Computed values

Ag2MoI4O14 in C2/c by HSEsol -> volume per atom 14.2 A^3/atom; vs experiment: volume 14.80 Å³/atom (293 K, diffraction)
hexagonal Re₂C in P6₃/mmc by revPBE -> volume per atom 11.8 A^3/atom
rhombohedral NaBO₂ (sodium metaborate) in R3̄c by PBE+D3 -> volume per atom 10.8 A^3/atom; vs experiment: volume 11.08 Å³/atom (diffraction)
B27 titanium monosilicide by HSE06+D3 -> volume per atom 13.8 A^3/atom
TlSe-type thallium monosulfide by optB88-vdW -> volume per atom 26.8 A^3/atom; vs experiment: volume 25.76 Å³/atom (diffraction)
hexagonal BaMnO₃ (barium manganite) in P6₃mc by DFT (r2SCAN) -> volume per atom 13.7 A^3/atom; vs experiment: BaMnO3 (P63/mmc): volume 13.03 Å³/atom (diffraction)
monoclinic OsGe₂ (osmium digermanide) in C2/m by PET-MAD (a learned potential that was trained on r2SCAN), at its own relaxed structure and not DFT's -> volume per atom 15.7 A^3/atom
orthorhombic GdScS₃ in Pnma by vdW-DF-cx -> volume per atom 20.9 A^3/atom; vs experiment: volume 21.24 Å³/atom (diffraction)